Simulation summary

Within PBE, GeTi2O6 [C2] (remark: without LO-TO splitting) is found to have a highest phonon wavenumber at q = 0 (without LO–TO splitting) of 940 1/cm.
Within r²SCAN, CdGa2Bi2 [Cmmm] is found to have a D_calc of 8.309 g/cm^3, a mean nearest-neighbour distance of 2.866 angstrom, a lattice constant a of 3.380 angstrom, a cell length b of 25.33 angstrom, a lattice constant c of 3.128 angstrom and a mean Ga-site bond distance (CN = 8) of 3.068 angstrom.
TiVO4 [P21/c] (-0.5% biaxial strain in the (001) plane) was studied in r²SCAN, where its lattice constant a equals 5.389 angstrom, its cell length b equals 4.512 angstrom, its lattice constant c equals 5.429 angstrom, its D_calc equals 4.476 g/cm^3, its mean nearest-neighbour distance equals 1.912 angstrom and its minimum first-shell coordination distance d_min of O equals 1.890 angstrom.
As measured, PtFe (P4/mmm) has a volume of 13.80 Å³/atom (diffraction). Within r²SCAN, PtFe [#221] (remark: not the ground state) is found to have a cell volume per atom of 14 A^3/atom.
Within PBE, AlLuBi2O6 [#123] (on the lattice of Bi2ScAlO6) is found to have a computed electronic band gap of 0.0 eV.
MnPS3 [#12] was studied in rVV10 (remark: not the ground state), where its lowest ω_opt(Γ) (< 0 if imaginary) equals 56.74 1/cm.
spinel Co2NiS4 (-2.4% biaxial strain in the (110) plane) was studied in PBEsol, where its D_calc equals 5.350 g/cm^3, its mean nearest-neighbour distance equals 2.138 angstrom, its minimum first-shell coordination distance d_min of S equals 2.115 angstrom, its maximum first-shell bond length around sulfur equals 2.218 angstrom and its ε_⊥ (normal to the (110) plane) equals 2.161 %.
As measured, unstrained AgCl (NaCl-type, Fm-3m) has a band gap of 3.25 eV (single crystal, indirect, optical absorption). Within GFN1-xTB (tight binding), AgCl [F-43m] (+3% uniaxial strain along [110], other dimensions held) is found to have a computed electronic band gap of 2.7 eV.
Within MACE-MPA-0 (machine-learned potential), Ni8CN [#123] is found to have an elastic constant C44 of 61.66 GPa.
Within MACE-MPA-0 (machine-learned potential), ordered Ta0.5Nb0.5N [#156] is found to have a lowest ω_opt(Γ) (< 0 if imaginary) of 94.00 1/cm.
ordered Cd0.2Hg0.8Se [#119] was studied in rev-vdW-DF2, where its formation enthalpy equals -0.2 eV atom⁻¹.
In experiments on unstrained SiO2 (P42/mnm), the optical gap is 8.75 eV (single crystal, 290 K, optical absorption threshold). β-quartz SiO2 (+4.5% biaxial strain in the (0001) plane, other dimensions held) was studied in PBE, where its computed lowest direct band-gap energy E_dir equals 5.244 eV.
Sn4S5Se3 [Cm] was studied in SevenNet-0 (machine-learned potential), where its lowest ω_opt(Γ) (< 0 if imaginary) equals 35.93 1/cm.
Within PBE, ordered Cd0.5Zn0.5S [#216] is found to have a formation enthalpy of -0.7 eV atom⁻¹.
Within r²SCAN, SiIn [#119] is found to have a mean density of states in a window of roughly ±0.2 eV centred on E_F of 0.465 states/eV per atom and an average v_F of 10.31 10⁵ m/s.
Within LDA, NiSiF6 [P4/mmm] is found to have a cell volume per atom of 13 A^3/atom.
Ni9Fe2Mn [#164] (+1.5% uniaxial strain along [1-100], other dimensions held) was studied in PBEsol, where its mean density of states in a window of roughly ±0.4 eV centred on E_F equals 0.847 states/eV per atom, its spin polarisation in the vicinity of the Fermi level equals -36.14 %, its largest atomic spin magnetic moment equals 3.211 μB, its strain-induced change in total energy equals 2.839 meV per atom and its uniaxial stress (tension positive) equals 5.524 GPa.
CrPb3Ba4O12 [#10] was studied in PBE+U, where its magnetization M equals 0.1 μB/atom.
Within vdW-DF-C09, AlFeTi2O6 [#25] is found to have a magnetization M of 0.6 μB/atom.
Within PBE, a nanosheet of ordered W0.5Mo0.5Se1.5Te0.5 (+1.5% uniaxial strain in its plane, at right angles to a shortest lattice vector) is found to have a hole eff. mass (directional harmonic avg.) of 0.554 m0, a strain-induced change in total energy of 2.128 meV per atom and a uniaxial membrane stress (negative in compression) of 1.456 N/m.
Within r²SCAN+D3(BJ), SnMoSi [#153] (-3% biaxial strain in the (0001) plane, other dimensions held) is found to have a strain-induced change in total energy of 39.91 meV per atom and an average of the two in-plane principal stresses (tension taken as positive) of -14.37 GPa.
As measured, unstrained ZrN (NaCl type, Fm-3m) has a band gap of 0 eV (a metal, no gap). Within PBEsol, ZrN [#194] (+1.6% biaxial strain in the (0001) plane) is found to have a computed electronic band gap of 0.0 eV.
Cs2S3 [#36] (+1.8% shear strain between [010] and [001]) was studied in PBEsol, where its average electron effective mass equals 0.64 m0.
Within PBEsol, ZnMg2O3 [#164] (+2.4% biaxial strain in the (0001) plane) is found to have a cell volume per atom of 10 A^3/atom.
HfZrAu2Al2 [P-62m] was studied in WC, where its computed electronic band gap equals 0.0 eV.
Within PET-OMat-S+D3(BJ) (machine-learned potential), cubic SnSrO3 [#221] (+2% uniaxial strain along [111]) is found to have a strain-induced change in total energy of 3.394 meV per atom and a uniaxial stress (tension positive) of 3.981 GPa.
Within PET-OMat-S (machine-learned potential), Nb3Mo3CuAl [Pmm2] is found to have a lowest ω_opt(Γ) (< 0 if imaginary) of 69.31 1/cm.
NiRu2HfSi4 [#6] was studied in r²SCAN, where its mean density of states in a window of roughly ±0.2 eV centred on E_F equals 0.297 states/eV per atom.
Measurements on BN (hexagonal (layered), P63/mmc) find a smallest direct gap of 6.42 eV (film, 300 K, photocurrent excitation spectroscopy). Within HSE06@PBE, h-BN [#194] (+2.4% biaxial strain in the (0001) plane, other dimensions held) is found to have a computed lowest direct band-gap energy E_dir of 4.621 eV.
Within PBE, PtCoSi4 [#166] is found to have a D_calc of 6.978 g/cm^3, a mean nearest-neighbour distance of 2.344 angstrom, a lattice constant a of 3.913 angstrom, a lattice constant c of 39.45 angstrom and a mean Pt-site bond distance (CN = 8) of 2.496 angstrom.
Within PBE, Al3As2PO12 [#5] (+0.8% uniaxial strain along [001]) is found to have a lattice constant a of 8.788 angstrom, a cell length b of 5.142 angstrom, a lattice constant c of 11.45 angstrom, a D_calc of 2.913 g/cm^3, a mean nearest-neighbour distance of 1.667 angstrom and a minimum first-shell coordination distance d_min of O of 1.538 angstrom.
Within PBE, Zn2AuCr3 [#164] is found to have a magnetization M of 1.7 μB/atom.